rVV10 predicts that NbS2IBr in P-1 has a G_VRH of 13.07 GPa, a modulus of elasticity (Hill average) of 33.41 GPa and a Hill-averaged Poisson ratio of 0.278.
WC gives orthorhombic Al4Cu2NiRu in Pmmm (remark: doubtful: it includes the strain energy of another functional's geometry) a formation energy from the elements of -0.47 eV/atom.
r2SCAN+SOC predicts that tetragonal CuPdHfSi2 in I-4m2 has an average DOS within approximately ±0.2 eV of the Fermi level of 0.253 states/eV per atom.
BEEF-vdW gives tetragonal CuCd4 in I4/mmm an atomic volume of 21.2 Å^3/atom.
r2SCAN-L predicts that TiCu2Al in Fm-3m (+1% biaxial strain in the (110) plane) has a calculated bandgap of 0.00 eV.
vdW-DF2 gives monoclinic SnZnLi2SeTe3 in Cm a formation energy from the elements of -0.68 eV/atom.
DFT-LDA gives rhombohedral MoSiC2 in R3m a calculated bandgap of 0.00 eV.
HSE predicts that cubic SnAgRh2 in Fm-3m has an average DOS within approximately ±0.2 eV of the Fermi level of 0.300 states/eV per atom, a mean carrier speed at the Fermi energy of 6.742 10⁵ m/s, a G_VRH of 62.40 GPa, a modulus of elasticity (Hill average) of 168.2 GPa, an elastic tensor component C11 of 234.4 GPa and an elastic tensor component C12 of 159.3 GPa.
DD-r2SCANH gives double perovskite MoMgBa2O6 a calculated bandgap of 4.22 eV. Measurements on it find a band gap of 2.7 eV (powder, diffuse reflectance).
GGA-PBEsol predicts that Zn4Bi2IBr in I-4 (remark: without LO-TO splitting) has an ω_max(Γ) of 204 1/cm.
GGA-PBEsol gives hexagonal magnesium boron nitride (Mg3BN3) in P6_3/m a vL (polycrystal) of 9.407 km s⁻¹, an aggregate shear-wave velocity VS of 5.573 km s⁻¹ and a Debye characteristic temperature from elastic data of 850.9 K.
HSE06+BSE gives tetragonal AlSr2O3H in I4mm (-1.5% biaxial strain in the (110) plane) a binding energy of the lowest Q = 0 exciton of 0.647 eV, a lowest bright exciton energy of 5.360 eV and a real part of the complex refractive index at 589 nm with excitonic effects of 2.026.
r²SCAN predicts that Bi2WO6 in Aea2 (at 6 GPa) (remark: without LO-TO splitting) has an ω_max(Γ) of 1033 1/cm. Experimentally, Bi2WO6 (orthorhombic Aurivillius, Pca21) at ambient pressure has a highest zone-centre phonon of 816 cm⁻¹ (powder, 300 K, Raman).
rVV10 gives rhombohedral carbon dioxide (CO2) in R-3c (remark: without LO-TO splitting) an ω_max(Γ) of 2312 1/cm. As measured, CO2 (alpha-CO2 (cubic), Pa-3) has a highest zone-centre phonon of 2344 cm⁻¹ (film, 65 K, infrared transmission spectroscopy).
PBEsol+D3 gives CN2OS2 in P212121 (remark: doubtful: it relaxed to a cell whose proportions differ from the given one's by over 8%) an atomic volume of 15.1 Å^3/atom.
r²SCAN predicts that trigonal Zn2Pt2LaCa in P-3m1 (remark: doubtful) has an average DOS within approximately ±0.2 eV of the Fermi level of 0.530 states/eV per atom.
r2SCAN+D3(BJ) gives monoclinic ZrTeS4 in P2/m (remark: without LO-TO splitting) an ω_max(Γ) of 318 1/cm.
HSE predicts that trigonal ZnHgCdTe3 in P3m1 has a calculated direct gap Eg,dir of 0.957 eV.
BEEF-vdW gives cubic CuAgSb in F-43m a calculated bandgap of 0.00 eV.
r²SCAN gives AgPt in P4/nmm (2 + 2 superlattice) an average DOS within approximately ±0.4 eV of the Fermi level of 0.743 states/eV per atom, a directionally averaged bare plasma frequency of 6.163 eV, an ωp (basal plane) of 6.864 eV, a c-axis unscreened plasma energy of 4.440 eV, a ρ × λ (directional average) of 8.900 10⁻¹⁶ Ω m² and an ab-plane ρ × λ of 7.237 10⁻¹⁶ Ω m².
LAK gives VPt3 in Pm-3m an atomic volume of 15.4 Å^3/atom. Measurements on it find a volume of 14.49 Å³/atom (diffraction).
r2SCANh predicts that trigonal Bi2CaBaLi2 in P-3m1 has a calculated bandgap of 0.88 eV.
HSE predicts that TiNbRu6 in P4/mmm has an average DOS within approximately ±0.2 eV of the Fermi level of 0.903 states/eV per atom.
HISS predicts that orthorhombic AlPt2La2 in Immm (on the lattice of La2Ni2Al) has an average DOS within approximately ±0.2 eV of the Fermi level of 0.430 states/eV per atom.
GGA-PBEsol predicts that CuO in P42/mmc has a softest optical mode frequency at q = 0 (negative if unstable) of 175.6 1/cm.
GGA-PBEsol predicts that tetragonal Sn2AuInNi2 in P-4m2 has a formation energy from the elements of -0.17 eV/atom.
HSE gives tetragonal Al4W2Nb5Ti in I4mm (+3.6% shear strain between [110] and [001]) an average DOS within approximately ±0.4 eV of the Fermi level of 0.523 states/eV per atom, an E_strained − E_unstrained of 4.679 meV/atom and a shear stress of 2.632 GPa.
GGA-PBEsol predicts that monoclinic ZnMg3Se2Te2 in C2 has a max. Γ phonon freq. (computed cell) of 291.4 1/cm, a formation energy referenced to the I-42d phases of Zn2SeTe and Mg2SeTe of 9.906 meV/atom and a reciprocal of the direction-averaged inverse hole effective mass of 0.430 m_e.
r²SCAN gives orthorhombic CoGe4 in Ccce (remark: doubtful) a formation energy from the elements of 0.10 eV/atom.
GGA-PBEsol gives orthorhombic HfZnMgO4 in Imma an atomic volume of 11.6 Å^3/atom.
BLYP+SOC gives tetragonal rutile vanadium dioxide (at 4.5 GPa) a total magnetic moment per atom of 0.33 μB per atom.
GFN1-xTB (tight binding) predicts that cubic boron arsenide in F-43m (+1.6% uniaxial strain along [110]) has an atomic volume of 13.2 Å^3/atom. Experiment gives unstrained BAs (F-43m) a volume of 13.63 Å³/atom (diffraction).